Simulation summary

Calculations on Ba2ZrPbO6 (P4/mmm) (+2% uniaxial strain along [001]) with HSE06@PBE yield a calculated lowest direct band-gap energy E_dir of 2.054 eV.
Experiment gives ZrO2 (monoclinic, P21/c) a smallest direct gap of 5.3 eV (electron energy loss spectroscopy). Calculations on anatase-type ZrO2 with GW (G₀W₀@PBE) yield a calculated lowest direct band-gap energy E_dir of 5.914 eV.
With HSE06@PBE, we obtain for MgCdCl2Br2 (Cm) a calculated lowest direct band-gap energy E_dir of 4.679 eV.
Calculations on ordered NaTa0.5Nb0.5O3 (R3, No. 146) with r²SCAN yield a calculated lowest direct band-gap energy E_dir of 3.058 eV.
As measured, unstrained Cu2O (cuprite, Pn-3m) has a band gap of 2.0 eV. Calculations on cuprite Cu2O (+2.4% biaxial strain in the (111) plane) with GW (G₀W₀@LDA) yield a calculated lowest direct band-gap energy E_dir of 1.294 eV.
Calculations on PbCd2ZnSe4 (P3m1, No. 156) (at 6 GPa) with HSE06@PBE yield a calculated lowest direct band-gap energy E_dir of 1.870 eV.
Calculations on TiPt3SSe7 (Pm) with r²SCAN (remark: doubtful: the gap is so narrow that the bands may be crossed or inverted) yield a calculated lowest direct band-gap energy E_dir of 0.327 eV.
Measurements on unstrained SrTiO3 (cubic perovskite) find a smallest direct gap of 3.75 eV (298 K, Gamma-Gamma). With GGA-PBE, we obtain for SrTiO3 (Amm2, No. 38) (-3% uniaxial strain along [001]) a calculated lowest direct band-gap energy E_dir of 2.120 eV.